Computed values

Task: estimate the PBE result for BaCeO2F2 (R3m) (-0.5% biaxial strain in the (10-10) plane).
Answer: volume per atom 16.9 Å^3/atom

Q: What does PBE give for L12 FeNi3?
A: The electronic DOS in a window of about ±0.2 eV centered on the Fermi energy is 0.772 states/eV per atom, the spin polarisation of the electronic states near the Fermi level is -60.19 %, the arithmetic mean of the Voigt and Reuss shear moduli is 94.95 GPa, the Young's modulus (Voigt–Reuss–Hill average) is 244.9 GPa, the stiffness matrix element C11 is 275.1 GPa and the stiffness matrix element C12 is 153.4 GPa.
In experiments on FeNi3 (Pm-3m), the C11 is 250.8 GPa (rectangular parallelepiped resonance) and the C12 is 148 GPa (298 K).

Task: estimate the MACE-MPA-0 (machine-learned potential) result for anatase titania (I41/amd) (4.5 GPa).
Answer: enthalpy relative to the Fd-3m phase -400.9 meV per atom

Task: estimate the r²SCAN+rVV10 result for PbSi2S (Cm) (at 3 GPa).
Answer: electronic DOS in a window of about ±0.4 eV centered on the Fermi energy 0.273 states/eV per atom